intermetallic Ti3Cu in Immm; r²SCAN; atomic volume 15.6 Å3/atom [experimental value: Ti3Cu (P4/mmm): volume = 15.53 Å³/atom (diffraction)]
ScGaAl2N4 (scandium gallium aluminum nitride) in Cmmm; HSE; computed minimum direct energy gap 3.591 eV
ScAs3Te6 in R3m; HSE06+D3(BJ); atomic volume 26.3 Å3/atom
InN (indium nitride) in F-43m, at 2.5 GPa; HSE; computed band gap 0.60 eV [experimental value: InN (zincblende, F-43m) at ambient pressure: band gap = 0.61 eV (direct)]
Ag2CuVTe4 (silver copper vanadium telluride) in P-42m; PET-MAD-S 1.6 (machine-learned potential); bulk modulus B 20 GPa
BaNi2O7Si2 in I4/mmm; r²SCAN+rVV10 (remark: not the ground state); total magnetic moment per atom 0.33 μB/atom
Ta2TiSi3C6 in P3m1, +3.6% shear strain between [0001] and [11-20]; r²SCAN+SOC; computed band gap 0.00 eV
SnSiO4 in I-4, +4.5% biaxial strain in the (001) plane; rigid-ion Morse (force field) (remark: doubtful: it relaxed to a cell whose proportions differ from the given one's by over 8%); atomic volume 22.7 Å3/atom
Br4Fr2ILi3 in Cm; GGA-PBEsol; static dielectric constant κ 8.8
CsH2I in Pmmn; PET-MAD-S 1.6+D3(BJ) (machine-learned potential); atomic volume 30.5 Å3/atom
GeSiW in Fdd2; r²SCAN; formation energy per atom 0.09 eV per atom
LuMoO4Br in P-1, +0.8% uniaxial strain along [001]; HSE; minimum optical phonon frequency ω_min at the Γ point (imaginary modes negative) 52.03 1/cm
intermetallic Be4ZrTi in Immm, -0.5% biaxial strain in the (001) plane; r²SCAN; minimum optical phonon frequency ω_min at the Γ point (imaginary modes negative) 89.58 1/cm
intermetallic Y3RuNi2 in P4/mmm; optB88-vdW; computed band gap 0.00 eV
AsNO in Cc; evGW0@r²SCAN; computed band gap 5.06 eV
NOSb in Cc, +0.5% biaxial strain in the (001) plane; DD-r²SCANH; computed minimum direct energy gap 4.102 eV
CdHg6Se7 in R3m; PBEsol0; computed minimum direct energy gap 0.344 eV
CsZn4P2As in P4/mmm; MACE-MPA-0+D3(BJ) (machine-learned potential); atomic volume 21.6 Å3/atom
K2HgSnSe4 (potassium mercury tin selenide) in I-42m, at 2 GPa; WC; atomic volume 25.9 Å3/atom [experimental value: K2HgSnSe4 (I-42m) at ambient pressure: volume = 28.27 Å³/atom (diffraction)]
GeMg2Se4 in I-42m; r²SCAN (remark: without LO-TO splitting); maximum zone-center phonon frequency (no LO-TO splitting) 290 1/cm
SrCa4O5 in C2/m, -0.8% biaxial strain in the (001) plane; vdW-DF3-opt2; computed minimum direct energy gap 3.741 eV
intermetallic AlAu in P-3m1, 4 + 4 superlattice; CHGNet 0.3.0 (machine-learned potential); atomic volume 17.5 Å3/atom
Ag3Al2GaLi3Sc3 in Imm2, +1% biaxial strain in the (001) plane, other dimensions held; GGA-PBEsol; strain energy per atom 1.821 meV atom⁻¹; mean in-plane normal stress in the tension-positive convention 1.730 GPa
Sc2HfZnN (scandium hafnium zinc nitride) in P4/mmm; GGA-PBEsol; formation energy per atom -0.99 eV per atom